Simulation summary

- ZrO2 (P42/nmc): PBE cell volume per atom 12 Å3/atom [measured: volume 11.16 Å³/atom (diffraction)]
- Mn3ZnN (Pm-3m), (001) biaxial strain, ε = -2%: PBEsol cell volume per atom 10 Å3/atom [measured: unstrained Mn3ZnN (Pm-3m): volume 11.88 Å³/atom (diffraction)]
- ordered Hf0.25Zr0.75O2 (Pmmm): r2SCAN+D3(BJ) cell volume per atom 13 Å3/atom
- AlGaS3 (R3c): PET-OMat-S (machine-learned potential) formation enthalpy -0.7 eV/atom
- NiCuAl2 (P4/mmm): PBEsol Debye temperature from elastic wave velocities 487.9 K
- SnSi5Ge6 (Pm): PET-OMAD-S (machine-learned potential) (remark: without LO-TO splitting) top zone-centre optical mode 394 cm^-1
- Ag2VAsO6 (P-1): r²SCAN magnetic moment 0.0 μ_B/atom
- YNbO4 (Pmn21): r2SCAN0 computed band gap Eg 5.2 eV [measured: YNbO4 (C2/c): optical gap 4.4 eV (luminescence excitation spectrum)]
- Ru2HgSi (P4/mmm), -2.4% uniaxial strain parallel to [110]: PBEsol mean transverse normal strain 0.921 %
- zinc-blende AlP (F-43m), +1.2% uniaxial strain parallel to [110]: HSE06@PBE computed lowest direct bandgap 3.866 eV [measured: unstrained AlP (F-43m): smallest direct gap 3.6 eV (298 K, at zone centre)]
- rock-salt SrS (Fm-3m): PBEsol computed lowest direct bandgap 2.760 eV [measured: smallest direct gap 4.83 eV (NaCl structure, 2 K, at X)]
- EuPrCuS3 (Pnma): PBE+U unit cell dimension a 11.17 angstrom, b 4.099 angstrom, lattice constant c 11.55 angstrom [measured: a = 11.082, b = 4.071, c = 11.446 Å (powder X-ray diffraction, on the paper's own axes)]